Simulation summary

We ran DFT-r2SCAN on C15b Ni4YMg and found that its atomic volume is 14 Å3/atom.

We ran r2SCAN+SOC on tetragonal ordered Ti5Zn4Al0.5Ga0.5 (No. 139) and found that its atomic volume is 15 Å3/atom.

We ran DFT (LDA) on orthorhombic Al4Cu2Ni (No. 65) and found that its atomic volume is 13 Å3/atom.

We ran HSEsol on hexagonal AlRbPH (No. 186) and found that its atomic volume is 21 Å3/atom.

When Mg2BeZn2Te5 (I-4m2) (-2.4% uniaxial strain along [110]) is calculated with DFT-HSE06 (remark: doubtful: the cell may not be fully relaxed), the atomic volume is 29 Å3/atom.

We ran SevenNet-l3i5 (machine-learned potential) on orthorhombic Ni3FeMn4 (No. 47) and found that its atomic volume is 12 Å3/atom.

When rhombohedral ordered K0.5Na0.5BaBr3 (No. 146) is calculated with PET-OMAD-S (machine-learned potential), the atomic volume is 38 Å3/atom.

We ran r2SCAN+D3(BJ) on monoclinic InSb3S3Te3 (No. 6) and found that its atomic volume is 29 Å3/atom.

When orthorhombic ordered Zr0.5Ti0.5MoSi (No. 31) is calculated with PET-MAD-S 1.6 (machine-learned potential), the atomic volume is 16 Å3/atom.

When rhombohedral In4Ga3As4Sb3 (No. 160) is calculated with DFT-r2SCAN, the atomic volume is 29 Å3/atom.

When rhombohedral AuCo3Ca2 (No. 166) is calculated with DFT-HSE06 (remark: doubtful), the atomic volume is 19 Å3/atom.

We ran r2SCAN+D3(BJ) on rhombohedral selenium (Se) (No. 166) (at 2 GPa) and found that its atomic volume is 24 Å3/atom. In the lab, Se (P21/c) at ambient pressure shows a volume of 30.28 Å³/atom (diffraction).

We ran DFT (LDA) on rhombohedral NiB4 (No. 166) (+0.8% biaxial strain in the (0001) plane) and found that its atomic volume is 7 Å3/atom.

We ran SevenNet-0 (machine-learned potential) on orthorhombic Pd2Co (No. 71) (+1.5% biaxial strain in the (001) plane) and found that its atomic volume is 14 Å3/atom.

When hexagonal CoCr (No. 187) is calculated with mBEEF, the atomic volume is 10 Å3/atom.

We ran DFT-HSE06 on monoclinic In4La3Ge2 (No. 12) (-3% biaxial strain in the (001) plane) and found that its atomic volume is 26 Å3/atom.

We ran DFT-PBEsol on orthorhombic Pb2InAl2PtSr3 (No. 38) and found that its atomic volume is 26 Å3/atom.

When cubic Al3Np (No. 221) (+3% uniaxial strain along [110]) is calculated with DFT-HSE06 (remark: not the ground state), the atomic volume is 20 Å3/atom.

We ran DFT-r2SCAN on rhombohedral Sn2CdMg2S5 (No. 160) and found that its atomic volume is 21 Å3/atom.

When triclinic C10H12Cl2AgN4O2 (No. 2) (at 1.5 GPa) is calculated with r2SCAN+D3(BJ), the atomic volume is 10 Å3/atom.

We ran SOGGA11 on hexagonal FeZr2Si3 (No. 194) and found that its atomic volume is 15 Å3/atom.

We ran PET-OMat-S (machine-learned potential) on orthorhombic Sn4PdCa (No. 63) and found that its atomic volume is 26 Å3/atom.

We ran DFT-PBEsol on orthorhombic SnScCl5 (No. 71) and found that its atomic volume is 30 Å3/atom.

We ran rev-vdW-DF2 on trigonal GeSc4Se7 (No. 164) (+1.5% uniaxial strain along [11-20]) and found that its atomic volume is 24 Å3/atom.